Simulation summary

| crystal | symmetry | case | functional | result | experimental value |
|---|---|---|---|---|---|
| Ba₂TaSbO₆ | No. 146 | - | a calculation of effective masses (r²SCAN on HSE06's structure, without spin-orbit coupling) | smallest principal effective mass of holes 0.76 m₀; hole effective mass in the heaviest direction 1.01 m₀; energy separation between the highest and second-highest valence bands at the VBM k-point 1.95 eV; minimum interband spacing to the next-higher band over near-edge electron states 0.25 eV; minimum splitting between the top two valence bands near the VBM 1.80 eV | - |
| ZnMoTeO6 | P21212 | - | r²SCAN | calculated minimum direct band gap 3.41 eV | - |
| CsGaI₄ | No. 85 | - | r²SCAN+rVV10 | ρ 4.62 g/cm^3; formation energy with respect to competing phases 15 meV atom⁻¹; cohesive energy (E_coh) 2.63 eV per atom | - |
| CsSnF₃ | No. 160 | gap: HSE06 | the Bethe-Salpeter equation (on r²SCAN's bands, from HSE06's gap) | first optically allowed excitonic transition energy (using the HSE06 bandgap) 3.42 eV | - |
| NaInSnTe₄ | No. 82 | - | PBEsol | V/N 36.7 A^3/atom | - |
| In₂S₃ | No. 44 | - | HSE06 | calculated band gap 1.89 eV | In2S3 (beta, tetragonal, I41/amd): band gap 2.0 eV (single crystal, optical absorption) |
| Na₂H₂SeS | No. 26 | - | at 0 K, r²SCAN | max. clamped EO coefficient rij 0.76 pm/V; best-direction ratio of clamped n³r to the dielectric constant along the field 0.74 pm/V; maximum n³r (clamped) 3.2 pm/V | - |
| sulvanite Cu3NbSe4 | P-43m | - | r²SCAN, of the electrons alone, at long wavelengths | optical anisotropy Δn 0.000; optical index n 2.682 | - |
| MoRh₂Zn | No. 123 | - | r²SCAN | V/N 13.9 A^3/atom | - |
| Sn₄OSe₃ | No. 31 | - | r²SCAN+rVV10 | net magnetic moment μ 0.00 Bohr magnetons per atom | - |
| ZnAl2 | Pnma | - | r²SCAN | V/N 15.6 A^3/atom | - |
| MgMoPt | No. 216 | wavelength: 633, thickness: 10 | PBE | C*ab 19; integrated solar absorptance A_sol of an optically flat surface 37 %; VLT of a 10 nm film 25 %; hyperbolic bandwidth 0.00 eV | - |
| CaBi₂Br₂ | No. 166 | - | HSE06 | calculated minimum direct band gap 0.97 eV | - |
| YTiSi₃ | No. 194 | - | r²SCAN | V/N 18.1 A^3/atom | - |
| CsRb₂LuF₆ | No. 14 | - | r²SCAN, of the electrons alone, at long wavelengths | optical index n 1.442; optical anisotropy Δn 0.001 | - |
| TeS₇ | No. 8 | - | r²SCAN | hole effective mass in the heaviest direction 18.35 m₀; smallest direct gap between the top two valence bands near the band edge 0.54 eV; minimum interband spacing to the next-higher band over near-edge electron states 0.71 eV | - |